DFT results

* NiGe3 (Pnma): r2SCAN meta-GGA cell volume per atom 17.0 A^3/atom
* Cu4Fe2O5 (Pc): r2SCAN+U cell volume per atom 14.0 A^3/atom
* Na3Os5Pb2 (P-3m1): r2SCAN meta-GGA cell volume per atom 22.9 A^3/atom
* Pd6GeSb2 (P-62m): r2SCAN meta-GGA cell volume per atom 16.7 A^3/atom
* Co2Ru5 (P-6): r2SCAN meta-GGA cell volume per atom 12.7 A^3/atom
* MgC2 (P6/mmm): r2SCAN meta-GGA cell volume per atom 15.6 A^3/atom
* AlTi2N3 (I4/mmm): r2SCAN meta-GGA cell volume per atom 9.1 A^3/atom
* Ti6N (R-3): r2SCAN meta-GGA cell volume per atom 15.4 A^3/atom
* Nb4Mn6BeZn (P-3m1): r2SCAN meta-GGA cell volume per atom 14.3 A^3/atom
* GeTaN3 (Pmn21): r2SCAN meta-GGA cell volume per atom 12.3 A^3/atom
* NaBO2 (sodium metaborate) (I-42d): r2SCANh cell volume per atom 8.4 A^3/atom; vs experiment: NaBO2 (R-3c): volume 11.08 Å³/atom (diffraction)
* Y9ScB14O3 (P3m1): r2SCAN meta-GGA cell volume per atom 12.3 A^3/atom
* CsTlFeCrVO5(PO4) (C2/m): r2SCAN+U cell volume per atom 15.4 A^3/atom
* Ti4AlC3 (P63/mmc): r2SCAN meta-GGA cell volume per atom 12.1 A^3/atom
* In4C (P-3m1): r2SCAN meta-GGA cell volume per atom 25.0 A^3/atom
* SrGa2BiAs (Pm): r2SCAN+rVV10 cell volume per atom 26.1 A^3/atom